Simulation summary

Within r2SCAN, FeRh2Zn in Fm-3m is found to have a magnetic moment of 1.10 μB per atom.

CsTa4WSi10N20 in Amm2 was studied in r2SCAN (remark: the magnetic order is undecided), where its magnetic moment equals 0.00 μB per atom.

La2Cu3O6 in Cmmm was studied in PBEsol, where its shear modulus equals 56 GPa and its Young's modulus equals 148 GPa.

Within PBEsol, Cs2Sc5Th3As4Te6 in R-3m (compare: mixture) is found to have a band gap in PBEsol of 0.00 eV.

Within r2SCAN, Sr23Si8TeO40 in P2 is found to have a formation energy of -3.13 eV per atom.

Within G₀W₀@HSE06 (with r²SCAN's spin-orbit coupling added), AlGeAsO6 in P42nm (start: HSE06) is found to have a least direct gap by G0W0 from HSE06 with spin-orbit coupling of 5.35 eV and an excess of the least direct gap over the band gap by G0W0 from HSE06 with spin-orbit coupling of 0.00 eV.

Hf2Cd2N in P-3m1 was studied in r2SCAN, where its formation energy equals -0.84 eV per atom.

Within r2SCAN, the (001) surface of Ca7LaW7SbO32 in P-4 is found to have a surface energy of 0.65 J/m².

Ni3InSnS2 in R-3m was studied in r2SCAN, where its density equals 6.93 g/cm³, its energy above competing phases equals 26 meV/atom, its cohesive energy equals 4.07 eV/atom and its states at Fermi level equals 0.61 per eV per atom.

Within r2SCAN, NaHf2N3 in P63/mmc is found to have a bulk modulus of 146 GPa.

Within r²SCAN0, Ba26TmO26N in Imm2 is found to have a density of 6.19 g/cm³ and an energy above competing phases of 32 meV/atom.

Measurements on ThV2O7 (β, Pnnm) find a density of 5.15 g/cm³. Within r²SCAN+U, ThV2O7 in P21/m is found to have a density of 4.32 g/cm³.

Within PBEsol, dilute-limit Cu incorporation in δ′-dititanium nitride in I41/amd is found to have a heat of solution of Cu of 2.87 eV, a heat of solution of Cu at saturation of 2.96 eV, a change of volume by one atom of Cu of -1.8 Å³ and an excess of the heat at saturation over that from the element of 0.09 eV.

When GaTe (P63/mmc) is measured, the smallest direct gap is 1.45 eV (film, optical transmission). Within HSE06+D3, hexagonal gallium telluride is found to have a calculated band gap of 0.73 eV.

AgNiO2 (silver nickelate) in Pnma was studied in r2SCAN, where its magnetic moment equals 0.00 μB per atom.

In the lab, Ca10(CO3)(PO4)6 (apatite) shows a density of 3.16 g/cm³ (X-ray density, from lattice parameters). Ca10(CO3)(PO4)6 in P1 was studied in r2SCAN, where its density equals 3.16 g/cm³, its energy above competing phases equals -10 meV/atom and its cohesive energy equals 5.92 eV/atom.

Within r2SCAN, MnRh4Ga3 in Fd-3m is found to have a bulk modulus of 206 GPa.

FeRuPtGe in Pmn21 was studied in r2SCAN, where its largest atomic moment equals 3.22 μB, its magnetisation equals 0.85 T, its size of the spin polarisation at Fermi level equals 19 % and its lead of parallel spins over the best other order equals 92 meV per magnetic atom.

NaMgPd3Pt3AlSi3 in Cm was studied in r2SCAN, where its formation energy equals -0.71 eV per atom.

Within r²SCAN+rVV10, K3Sr16Sm5As2S22 in C2/m is found to have a formation energy of -2.33 eV per atom.

Within PBEsol, Sc4Ti4WRu6Ir in Fm-3m is found to have a volume of 15.2 Å³ per atom.

Within r2SCAN, V3Ni9Cu3Ga in P21/m is found to have a bulk modulus of 212 GPa.

Within HSEsol, AgCdGaTe3 in Cm is found to have a calculated least direct gap of 0.71 eV, a density of 5.98 g/cm³ and an energy above competing phases of 22 meV/atom.

Ca9In10Ge12O48 in F222 was studied in r2SCAN, where its density equals 5.27 g/cm³, its energy above competing phases equals 26 meV/atom and its cohesive energy equals 5.11 eV/atom.